Q: What does MACE-MPA-0 (machine-learned potential) give for ZrPd3Au2 (Cmmm)?
A: The lowest optical phonon frequency at Γ (imaginary shown as negative) is 81.38 1/cm.

Task: estimate the r2SCAN result for Cu2CdTiS4 (I-42m).
Answer: mass per unit volume 4.297 g/cm3, mean nearest-neighbour (NN) spacing 2.325 Å, lattice parameter a 5.504 Å, c-axis lattice parameter 10.60 Å and Ti-site bond length averaged over the 4 nearest neighbours 2.291 Å

Q: What does BEEF-vdW give for Ag3TiRh4 (P4/mmm)?
A: The heat of formation is 0.0 eV/atom.

Task: estimate the HSE06 result for cubic Al₄LaY (#216).
Answer: volume per atom 21 Å3/atom

Task: estimate the r2SCAN result for orthorhombic Al₄CoNi₂Rh (#47).
Answer: volume per atom 12 Å3/atom

Task: estimate the r2SCAN result for hexagonal BCHf (#194).
Answer: room-temperature resistivity 22 μΩ·cm

Task: estimate the evGW0@r2SCAN result for orthorhombic AsGa₃InNP₂ (#25) (+1.5% biaxial strain parallel to (001)).
Answer: theoretical bandgap energy 0.7 eV

Task: estimate the PBEsol result for RhCuAl3 (I4mm).
Answer: stiffness matrix element C33 137.6 GPa, stiffness matrix element C44 47.78 GPa, Hill-averaged Poisson ratio 0.354, longitudinal wave velocity of the polycrystalline aggregate 5.662 km/s, S-wave velocity of the polycrystalline material 2.688 km/s and Debye temperature ΘD from the average sound velocity 375.6 K

Q: What does rMS-RPBEl give for trigonal As₂B₃InP₂ (#156)?
A: The theoretical bandgap energy is 0.0 eV.

Task: estimate the r2SCAN result for rhombohedral Bi (#166) (uniaxial [11̄00] strain of +3%).
Answer: average lateral strain -1.317 %

Q: What does WC give for D03 Fe₃Ga (#225)?
A: The near-Fermi-level density of states (DOS, window half-width ≈ 0.2 eV) is 1.018 states/eV per atom, the Fermi velocity averaged over the Fermi surface is 2.406 10⁵ m/s, the spin polarization P close to the Fermi level is -46.94 % and the largest local spin magnetic moment μ_spin is 2.435 Bohr magnetons.
Experimentally, it has an ordered moment of 1.5 μB (for Fe, 298 K, site A).

Q: What does MACE-MPA-0 (machine-learned potential) give for hexagonal N₆VW₅ (#187)?
A: The volume per atom is 10 Å3/atom.

Task: estimate the PBEsol result for tetragonal CuHg₂InSe₄ (#121) (using the CuHg₂GaSe₄ cell parameters).
Answer: lowest optical phonon frequency at Γ (imaginary shown as negative) 23.02 1/cm

Task: estimate the r2SCAN+rVV10 result for cubic Ba₂FeO₆Ta (#225) (remark: not the ground state).
Answer: theoretical bandgap energy 1.2 eV

Q: What does SevenNet-l3i5 (machine-learned potential) give for hexagonal Ge₂Re₃Sn (#191)?
A: The heat of formation is 0.4 eV/atom.

Task: estimate the PBEsol result for rhombohedral Br₆In₂RbY (#146) (using the RbYIn₂Cl₆ cell parameters).
Answer: mean nearest-neighbour (NN) spacing 2.865 Å and mean radius of the first coordination shell around the bromine site 2.756 Å

Q: What does rSCAN give for rhombohedral Co₃GeLa₂ (#166) (using the La₂Rh₃Ge cell parameters)?
A: The near-Fermi-level density of states (DOS, window half-width ≈ 0.2 eV) is 0.797 states/eV per atom.

Task: estimate the PET-OMat-S (machine-learned potential) result for tetragonal AgAuBeS₄Si (#82).
Answer: maximum phonon frequency at Γ (simulation cell) 495.8 1/cm

Q: What does GFN1-xTB (tight binding) give for tetragonal Nb₂S (#129) (uniaxial [110] strain of +1%) (remark: doubtful: it relaxed to a cell whose proportions differ from the given one's by over 8%)?
A: The volume per atom is 17 Å3/atom.

Q: What does PET-OMat-S (machine-learned potential) give for hexagonal Hf₂NTl (#194) (remark: without LO-TO splitting)?
A: The highest-frequency Γ mode without LO–TO splitting is 509 1/cm.

Task: estimate the r2SCAN result for rhombohedral CdMgS₂ (#160) (uniaxial [0001] strain of +1%).
Answer: E_strained − E_unstrained 0.500 meV atom⁻¹ and uniaxial normal stress (compression negative) 0.755 GPa

Task: estimate the TPSS result for hexagonal BiZr₃ (#194).
Answer: volume per atom 23 Å3/atom

Task: estimate the PBEsol result for monoclinic BeHgMg₂Te₆Zn₂ (#5).
Answer: lowest optical phonon frequency at Γ (imaginary shown as negative) 33.11 1/cm

Q: What does r2SCAN give for Heusler AlCo₂Nb (#225) (sheared by +1.5% between the [001] and [110] axes)?
A: The net magnetization is 0.5 Bohr magnetons per atom.
Experiment gives unstrained AlCo2Nb (Fm-3m) a saturation moment per atom of 0.3375 μB.

Q: What does HSE06 give for orthorhombic Al₂CaSe₄ (#66)?
A: The volume per atom is 25 Å3/atom.

Q: What does r2SCAN give for monoclinic BiLaNa₂S₄ (#10)?
A: The volume per atom is 25 Å3/atom.

Task: estimate the rVV10 result for orthorhombic Pt₂Ta (#71).
Answer: near-Fermi-level density of states (DOS, window half-width ≈ 0.2 eV) 0.578 states/eV per atom and Fermi velocity averaged over the Fermi surface 5.549 10⁵ m/s

Q: What does r2SCAN give for rhombohedral Al₂GaInN₄ (#166) (under 10 GPa pressure) (remark: without LO-TO splitting)?
A: The highest-frequency Γ mode without LO–TO splitting is 784 1/cm.

Task: estimate the MS-B86bl result for ErFe2Si2 (I4/mmm) (-1% biaxial strain in the (001) plane).
Answer: net magnetization 0.9 Bohr magnetons per atom

Q: What does r2SCAN+D4 give for Bi4Te3S3 (Pmn21) (remark: doubtful: it includes the strain energy of another functional's geometry)?
A: The energy relative to the composition-weighted average of Bi₂S₃ and Bi₂Te₃ in their Pnma forms is 54.09 meV atom⁻¹.

Task: estimate the PET-OMAD-S (machine-learned potential) result for trigonal CHf₆NO (#149) (uniaxial [11̄00] strain of -3%).
Answer: E_strained − E_unstrained 11.27 meV atom⁻¹ and uniaxial normal stress (compression negative) -7.986 GPa

Task: estimate the HSE12 result for orthorhombic Co₂Ir₃RhTa₂ (#69).
Answer: volume per atom 14 Å3/atom